* ilmenite-type manganese metastannate in R-3, #148, (0001) in-plane biaxial strain of +3%: mBJ largest spin moment on one atom 4.617 μB
* hexagonal TiCO$_{4}$ in P6$_{3}$mc, #186: GGA-PBEsol mean electron effective mass 2.75 m_e
* tin platinum sulfide SnPtS$_{4}$, freestanding sheet, in the unit cell of SnPtSe$_{4}$: WC electron affinity 4.89 eV
* rhombohedral ScB$_{4}$As$_{5}$ in R3m, #160: GGA-PBEsol density 4.989 g/cm³, mean distance to the nearest neighbour 2.125 Å, lattice constant a 3.362 Å, lattice constant c 47.22 Å, mean distance from the As site to its first shell of neighbours 2.064 Å
* hexagonal silver carbide AgC$_{12}$ in P6/mmm, #191: rev-vdW-DF2 formation energy 0.14 eV/atom
* wurtzite GaP in P63mc: GGA-PBE volume 20.9 Å³/atom; vs measured: GaP (F-43m): volume 20.24 Å³/atom (diffraction)
* trigonal rhodium silicide Rh$_{3}$Si$_{2}$ in P-3m1, #164, (0001) in-plane biaxial strain of +1%: MACE-MPA-0 (machine-learned potential) (remark: without LO-TO splitting) highest zone-center phonon frequency 323 cm-1
* Nb2VCN2 in I4mm: DFT-LDA (remark: doubtful: it includes the strain energy of another functional's geometry) formation energy -1.07 eV/atom
* orthorhombic tantalum titanium silicide TaTiSi$_{4}$ in F222, #22: optB88-vdW density of states within about 0.2 eV of the Fermi level 0.258 states/eV per atom
* trigonal NbSi$_{5}$C$_{3}$Ge$_{3}$ in P3m1, #156, (0001) in-plane biaxial strain of +1.2%: GGA-PBE strain normal to the (0001) plane -0.969 %
* ScInAlN3 in P3m1: LAK (remark: doubtful) hole mass (harmonic mean over directions) 0.726 m_e
* α-stannous selenide in Pnma, #62: GGA-PBE (remark: doubtful: it includes the strain energy of another functional's geometry) formation energy -0.43 eV/atom; vs measured: formation enthalpy -94.1 kJ/mol (298 K)